Calculated properties

Crystal	Space group	Case	experiment	Functional	Remark	Result
w-BN	P63mc	+3% uniaxial strain along [0001]	-	non-SCC DFTB (tight binding)	-	mean electron effective mass 0.54 m_e
NbTaNa₂O₆	No. 99	-	-	DFT-r2SCAN	-	formation energy -2.84 eV/atom
ZnHgSiSe₂S₂	No. 81	+3% biaxial strain in the (110) plane, other dimensions held	-	PBE0	-	calculated band gap 2.56 eV
GeSi₅	No. 51	at 3 GPa	-	GFN1-xTB (tight binding)	-	calculated smallest direct gap 0.489 eV
SnTiPbSrO₆	No. 131	-	-	MACE-MPA-0 (machine-learned potential)	-	bulk modulus 156 GPa
Si₃Ge₃N₈	No. 146	+1.5% uniaxial strain along [0001]	-	PBE+D3(BJ)	-	energy relative to the unstrained cell 2.885 meV/atom; uniaxial stress, positive in tension 5.838 GPa
R-phase FeBiO₃	-	+2.25% biaxial strain in the (0001) plane, other dimensions held	FeBiO3 (perovskite): saturation moment per atom = 0.01 μB (in a saturating field, 5 K, weak ferromagnetism of canted antiferromagnet, epitaxial film, SQUID magnetometry)	TPSS	-	net magnetic moment 0.00 μB/atom
2H-ZnS	-	-1.5% uniaxial strain along [1-100]	unstrained ZnS (P63mc): hole mass = 0.49 m_e (in the basal plane, top)	GLLB-SC	-	hole mass (harmonic mean over directions) 0.559 m_e
KH₂N	No. 138	-	-	optB88-vdW	doubtful	hole mass (harmonic mean over directions) 4.707 m_e
Pd₂GeSi	No. 123	-	-	DFT-PBEsol	without LO-TO splitting	highest zone-center phonon frequency 304 cm-1
Zr₂PbCaO₆	No. 25	at 2.5 GPa	-	DFT (LDA)	-	mean electron effective mass 0.88 m_e
Al₃ScO₆	No. 164	-	-	MACE-MPA-0 (machine-learned potential)	-	shear modulus (Hill average) 101.4 GPa; Young's modulus (Hill average) 259.3 GPa; elastic constant C11 323.2 GPa; elastic constant C12 166.7 GPa; elastic constant C13 122.1 GPa; elastic constant C33 300.8 GPa